Calculated properties

Calculations on hexagonal iron monosilicide [#194] (hexagonal wurtzite as starting point) with PBEsol yield a magnetization M of 0.65 Bohr magnetons per atom. As measured, FeSi (phase not stated) has a saturation moment per atom of 0.1 μB (5 K, disordered alloy, per Fe atom, magnetisation measurements).
With PBEsol+U, we obtain for monoclinic HfMo2TiO8 [#10] a magnetization M of 0.33 Bohr magnetons per atom.
Calculations on LiMnOS [R3m] (at 8 GPa) with r2SCAN yield a magnetization M of 0.84 Bohr magnetons per atom.
Calculations on hexagonal iron monoantimonide [#194] with r2SCAN yield a magnetization M of 0.99 Bohr magnetons per atom.
With PBEsol, we obtain for cubic RuCoNi2 [#216] a magnetization M of 0.92 Bohr magnetons per atom.
With LDA, we obtain for rhombohedral bismuth manganite [#161] a magnetization M of 0.80 Bohr magnetons per atom. When BiMnO3 (monoclinic distorted perovskite, C2/c) is measured, the saturation moment per atom is 0.784 μB (magnetization).
With PBE, we obtain for hexagonal Zr2Mo3Co [#194] a magnetization M of 0.00 Bohr magnetons per atom.
Calculations on rhombohedral AgCrSSe [#160] (6 GPa) with SCAN yield a magnetization M of 0.75 Bohr magnetons per atom.
Calculations on tetragonal IrCo2NiPt4 [#123] with PBEsol yield a magnetization M of 0.53 Bohr magnetons per atom.
Calculations on Na2MgFeF7 weberite with PBE+U yield a magnetization M of 0.46 Bohr magnetons per atom.
With TPSS, we obtain for orthorhombic CoCu [#65] a magnetization M of 0.81 Bohr magnetons per atom.
With PBEsol, we obtain for orthorhombic ReFePtNi [#47] (remark: not the ground state) a magnetization M of 0.59 Bohr magnetons per atom.
With PBE+D3(BJ), we obtain for monoclinic vanadium(II) chloride [#12] ((001) plane strained biaxially by -2%) a magnetization M of 0.00 Bohr magnetons per atom.
Calculations on double perovskite Ba2LiOsO6 ((111) plane strained biaxially by +1.5%) with TPSS yield a magnetization M of 0.09 Bohr magnetons per atom.
With PBE, we obtain for CsVBr3 [P63/mmc] (+1.5% biaxial strain in the (10-10) plane) (remark: not the ground state) a magnetization M of 0.60 Bohr magnetons per atom.
Calculations on orthorhombic Cs2CoSe2 [#72] ((100) plane strained biaxially by +1.6%) with r2SCAN (remark: not the ground state) yield a magnetization M of 0.60 Bohr magnetons per atom.